DFT results

full-Heusler NbFe2Al, +2% biaxial strain parallel to (110), zero out-of-plane strain by LAK -> calculated band gap 0.77 eV
rhombohedral lanthanum orthoferrite by vdW-DF2 -> net magnetic moment 0.61 μB/atom; vs expt.: LaFeO3 (orthorhombic perovskite, Pnma): saturation moment per atom 0.0088 μB (single crystal, in a saturating field, weak ferromagnetic moment of canted antiferromagnet)
KCd2AlS4 in I-42m by AK13 -> mean electron effective mass 0.31 m_e
CsIrTe2 in P6_3/mmc by HSE06 -> calculated band gap 1.55 eV
chromium disilicide in Fddd, +1% isotropic strain within the (001) plane by HSE06 -> lattice constant a 4.367 Å, lattice constant b 7.612 Å, lattice constant c 8.327 Å, density 5.191 g/cm³, mean distance to the nearest neighbour 2.432 Å, shortest distance from Si to its first shell of neighbours 2.432 Å; vs expt.: unstrained CrSi2 (C40, P6222): density 4910 kg/m³, or 4.91 g/cm³
K3Cu3Sb2 in R-3m by PBEsol -> formation energy -0.18 eV/atom
Ga2AsPS6Se2 in P1 by WC (remark: doubtful: it includes the strain energy of another functional's geometry) -> energy of mixing from GaAsS3Se and GaPS3Se in the P1 structure 0.816 meV/atom
GaIn4N5 in I-4m2 by r²SCAN (remark: doubtful: the gap is so narrow that the bands may be crossed or inverted) -> calculated band gap 0.11 eV; vs expt.: Ga0.2In0.8N (alloy, P63mc): band gap 0.98 eV (film, 10 K, photoluminescence)
Ra2MgCaSe4 in P2/m by r²SCAN -> hole mass (harmonic mean over directions) 0.412 m_e
Ba3Sr3As4P2 in P-62m by PBEsol (remark: doubtful: the gap is so narrow that the bands may be inverted) -> hole mass (harmonic mean over directions) 0.597 m_e
SnSi3 in R-3m, +3% isotropic strain within the (0001) plane by GFN1-xTB (tight binding) -> energy relative to the unstrained cell 18.42 meV/atom, mean in-plane stress, positive in tension 3.804 GPa
SrMoF6 in C2/m, +1.5% biaxial strain parallel to (100), zero out-of-plane strain by LDA -> net magnetic moment 0.25 μB/atom
La3AgAl3Ge2 in P-62m by PET-MAD-S 1.6 (machine-learned potential) -> bulk modulus 66 GPa
In4Se3S in R3m, +2% biaxial strain in the (0001) plane, other dimensions held by r²SCAN -> calculated band gap 0.64 eV
Lu2O2HF in R3m by PBE0-1/3 -> highest zone-centre vibration of the computed cell 1064 cm⁻¹, energy of mixing from LuOH and LuOF in the R-3m structure 13.23 meV/atom
Hf2TiSiC4 in P3m1 by SCAN+rVV10 -> formation energy -0.28 eV/atom
Sc3GaO in Pm-3m, keeping the Sc3AlO lattice by r²SCAN -> density of states within about 0.2 eV of the Fermi level 0.626 states/eV per atom
RuCoNiAl3 in P4mm, +2% biaxial strain parallel to (001), zero out-of-plane strain by PET-OMat-S (machine-learned potential) -> energy relative to the unstrained cell 11.28 meV/atom, mean in-plane stress, positive in tension 6.937 GPa
Y2Mn2Ga in Cmmm by r²SCAN -> lowest optical phonon at the zone centre (negative if imaginary) 86.18 cm⁻¹
Bi4Se3 in R-3m, keeping the Sb4Se3 lattice by rMS-RPBEl -> density of states within about 0.4 eV of the Fermi level 0.175 states/eV per atom
TaMoZnPt in Pmmm by r²SCAN+SOC -> volume 15.4 Å³/atom
GeSi4C5 in P3m1 by PET-MAD-S 1.6 (machine-learned potential) -> formation energy -0.19 eV/atom
Pb3Cd2S3Te2 in R3m by PBEsol -> volume 26.0 Å³/atom
WCuPtNi in I-4m2 by r²SCAN -> resistivity from phonons at 300 K (in the basal plane) 22.64 μΩ cm, resistivity from phonons at 300 K (along c) 106.8 μΩ cm, electron-phonon coupling constant λ 0.379, electrons' mean free path at 300 K 4.045 nm